First-principles data

Q: What does DFT-r2SCAN give for tetragonal CoRh₂Zn [P4/mmm]?
A: The maximum local magnetic moment is 2.40 μ_B, the net magnetization is 0.82 T, the spin polarization ratio at the Fermi energy (absolute value) is 57 % and the magnetic energy difference ΔE = E_other − EFM (lowest-energy other order) is 58 meV per magnetic atom.

Q: What does DFT-PBE give for Li2UN2 [I41/amd]?
A: The maximum local magnetic moment is 1.41 μ_B, the net magnetization is 0.40 T, the spin polarization ratio at the Fermi energy (absolute value) is 92 % and the magnetic energy difference ΔE = E_other − EFM (lowest-energy other order) is 27 meV per magnetic atom.

Task: estimate the DFT-r2SCAN result for tetragonal NaCo₄O₈ [I4/m] (remark: the magnetic order is undecided).
Answer: maximum local magnetic moment 0.51 μ_B, net magnetization 0.00 T, spin polarization ratio at the Fermi energy (absolute value) 0.0 % and magnetic energy difference ΔE = E_other − EFM (lowest-energy other order) -1 meV per magnetic atom

Q: What does r2SCAN+U give for rhombohedral MgNi₆O₇ [R3̄]?
A: The maximum local magnetic moment is 1.66 μ_B, the net magnetization is 0.00 T and the magnetic energy difference ΔE = E_other − EFM (lowest-energy other order) is -93 meV per magnetic atom.

Q: What does r2SCAN+rVV10 give for orthorhombic NiMnO₃ [P2₁2₁2₁]?
A: The maximum local magnetic moment is 2.38 μ_B and the net magnetization is 0.00 T.
In the lab, NiMnO3 (R-3) shows an ordered moment of 2.2 μB (for Mn, neutron diffraction). In the lab, NiMnO3 (ilmenite, R-3) shows a saturation magnetisation of 0.126 T (298 K).

Q: What does r2SCAN+U give for rhombohedral Sr₂MnReO₆ [R3̄]?
A: The maximum local magnetic moment is 4.13 μ_B, the net magnetization is 0.37 T, the spin polarization ratio at the Fermi energy (absolute value) is 100 % and the magnetic energy difference ΔE = E_other − EFM (lowest-energy other order) is 56 meV per magnetic atom.
Experimentally, Sr2MnReO6 (double perovskite, P21/c) has a saturation moment per atom of 0.28 μB (4.2 K, at 5 T).

Q: What does DFT-r2SCAN give for tetragonal CoMnO₄ [I4₁md]?
A: The maximum local magnetic moment is 2.32 μ_B, the net magnetization is 0.22 T, the spin polarization ratio at the Fermi energy (absolute value) is 98 % and the magnetic energy difference ΔE = E_other − EFM (lowest-energy other order) is -10 meV per magnetic atom.

Task: estimate the HSE06+D3 result for PdAs2O6 [P-31m].
Answer: maximum local magnetic moment 1.43 μ_B, net magnetization 0.00 T and magnetic energy difference ΔE = E_other − EFM (lowest-energy other order) -21 meV per magnetic atom
Experimentally, it has an ordered moment of 1.92 μB (for Pd, at 5 K, by neutron diffraction, on a powder).